Crystal & Symmetry & Case & experiment & Functional & Remark & Result \\
\hline
Zn6WO8 & Fm-3m, #225 & - & - & LDA & doubtful & Voigt–Reuss–Hill shear modulus 46.66 GPa; Young's modulus (Voigt–Reuss–Hill average) 125.6 GPa; c11 182.9 GPa; c12 112.9 GPa; c44 56.57 GPa; Poisson's ratio (Hill) 0.346 \\
Sn2S3Se & Imm2, #44 & under uniaxial strain of +1.2% in the [100] direction & - & HSE06@PBE & - & calculated E_gap 1.6 eV \\
MgAgAs-type ScAuSn & - & - & a = 6.419 Å (diffraction) & r2SCAN & - & calculated density 8.847 g/cc; mean nearest-neighbour distance 2.801 Å; a-axis lattice constant 6.469 Å; mean bond length between the Sc site and its 4 nearest neighbours 2.801 Å \\
MgAl2SnO6 & P-3m1, #164 & (0001) in-plane biaxial strain of -1% & - & vdW-DF2 & - & E_strain 2.196 meV/atom; average in-plane stress (tensile positive) -2.986 GPa \\
YBiAl2O6 & R32, #155 & - & - & PBEsol & - & electron effective mass m* 0.37 m_0 \\
IrPt2NiSi2 & R-3m, #166 & - & - & WC & - & density of electronic states g(E) within roughly 0.2 eV on either side of the Fermi level 0.600 states/eV per atom \\
TaNbP2 & Pmm2 & - & - & PBE & doubtful & average electron speed at the Fermi level 3.340 10⁵ m/s \\
Sc3InN4 & P21/m & +1.5% uniaxial strain along [100], other dimensions held & - & r2SCAN & - & calculated E_gap 1.3 eV \\
zinc-blende silver(I) bromide & - & (001) in-plane biaxial strain of +1.5% & unstrained AgBr (phase not stated): band gap 2.7 eV (50 K) & GW (G0W0@PBE) & - & calculated E_gap 2.4 eV \\
Ruddlesden–Popper SRO327 & I4/mmm, #139 & - & - & WC & - & net magnetization 0.3 μB per atom \\
WNbMo2 & Imm2, #44 & - & - & PBEsol & - & density of electronic states g(E) within roughly 0.2 eV on either side of the Fermi level 0.464 states/eV per atom; average electron speed at the Fermi level 7.586 10⁵ m/s; polarization-averaged intraband plasma energy 7.493 eV; orientationally averaged ρλ figure of merit 7.911 10⁻¹⁶ Ω m² \\
Sr2HfZrO6 & P21/c, #14 & - & - & HSE06@PBE & - & calculated E_gap 5.8 eV \\
YSc2GaN4 & I4/mmm, #139 & - & - & PBEsol & - & atomic volume 12 A^3/atom \\
Bi2FeAlO6 & R3, #146 & - & - & PBE & doubtful & directionally averaged hole effective mass (harmonic mean) 4.934 m_0 \\
YAl2InN4 & I-4m2, #119 & - & - & PBEsol & - & softest optical mode frequency at q = 0 (negative if unstable) -265.6 cm^-1 \\
CoFe & R-3m, #166 & initial structure: CuPt type & CoFe (Pm-3m): volume 11.66 Å³/atom (diffraction) & PBE & - & atomic volume 11 A^3/atom \\